{"compound": "rhombohedral NiCrF6", "space_group": "R-3", "method": "r2SCAN+U+rVV10", "maximum atomic magnetic moment μ_max [Bohr magnetons]": 1.76, "saturation magnetization [T]": 0.00, "energy gain of the FM state over the most stable alternative spin configuration [meV per magnetic atom]": -19}
{"compound": "monoclinic Tl3SbTeSe2", "space_group": "P21", "method": "r2SCAN+rVV10", "average volume per atom [A^3/atom]": 31.7}
{"compound": "monoclinic Li5CoN3", "space_group": "C2/m", "method": "r2SCAN", "enthalpy of formation [eV atom⁻¹]": -0.42}
{"compound": "rhombohedral lanthanum oxyfluoride", "space_group": "R-3m", "method": "HSE06", "magnetic moment per atom [Bohr magnetons per atom]": 0.00}
{"compound": "trigonal Ba2EuNiTa2O9", "space_group": "P3m1", "method": "r2SCAN+U", "remark": "the magnetic order is undecided", "maximum atomic magnetic moment μ_max [Bohr magnetons]": 6.83, "saturation magnetization [T]": 0.00, "energy gain of the FM state over the most stable alternative spin configuration [meV per magnetic atom]": -1}
{"compound": "trirutile iron(II) tantalate", "method": "r2SCAN", "average volume per atom [A^3/atom]": 11.5, "measured": "volume 11.58 Å³/atom (diffraction)"}
{"compound": "rhombohedral BiCuTeBr2", "space_group": "R3m", "method": "HSEsol", "calculated direct band gap [eV]": 1.59, "calculated E_g^SOC [eV]": 0.66, "theoretical density [g/cm^3]": 6.17, "energy relative to competing phases [meV/atom]": 36}
{"compound": "tetragonal TaNi6Ga", "space_group": "P4/mmm", "method": "r2SCAN", "theoretical density [g/cm^3]": 10.87, "energy relative to competing phases [meV/atom]": -15, "E_coh [eV atom⁻¹]": 5.18, "density of states at the Fermi level [per eV per atom]": 0.16}